Simulation summary

| Crystal | Space group | Case | Method | Remark | Formation energy from the elements [eV per atom] | expt. |
|---|---|---|---|---|---|---|
| orthorhombic tungsten ditelluride | - | - | rVV10 | doubtful: it includes the strain energy of another functional's geometry | 0.0 | formation enthalpy -38 kJ/mol (single crystal, 298.15 K, fluorine combustion calorimetry) |
| Br2NbSSe | #12 | - | PBE+D3(BJ) | - | -1.0 | - |
| Al2In2N5Sc | #160 | - | DFT (PBEsol) | - | -0.9 | - |
| M'-yttrium tantalate | #13 | - | vdW-DF2 | doubtful: it includes the strain energy of another functional's geometry | -3.7 | formation enthalpy -2067 kJ/mol (M' monoclinic, powder, 298 K, oxide melt solution calorimetry with literature oxide enthalpies) |
| GeMoSi | #107 | - | PET-OMat-S (machine-learned potential) | - | -0.3 | - |
| CGe2Si7 | #8 | - | PET-OMAD-S (machine-learned potential) | - | 0.1 | - |
| Br6K2P3RbTi3 | #189 | - | DFT (PBEsol) | - | -1.1 | - |
| HfSe3TeZr | #11 | 2D slab, 1 monolayer | PBE+D3(BJ) | - | -1.1 | - |
| HfSnSe4 | P2/m | sheet, 1 layer | PET-OMAD-S (machine-learned potential) | doubtful: it includes the strain energy of another functional's geometry | -0.8 | - |
| As6Ga4In4PSb | #6 | - | DFT (PBEsol) | - | -0.2 | - |
| Si4TaW | #12 | - | DFT (PBEsol) | - | -0.5 | - |
| CdMgS4Zn2 | #156 | - | DFT (PBEsol) | - | -0.9 | - |
| L12 ZrIr3 | Pm-3m | - | rev-vdW-DF2 | doubtful: it includes the strain energy of another functional's geometry | -0.8 | - |
| boron antimonide (BSb) | #216 | - | PET-OMAD-S (machine-learned potential) | - | 0.4 | - |
| GeO8Sn3 | #71 | - | r2SCAN meta-GGA | doubtful: it includes the strain energy of another functional's geometry | -1.9 | - |
| MoSeTe3Ti | #156 | - | DFT (PBE) | doubtful: it includes the strain energy of another functional's geometry | -0.5 | - |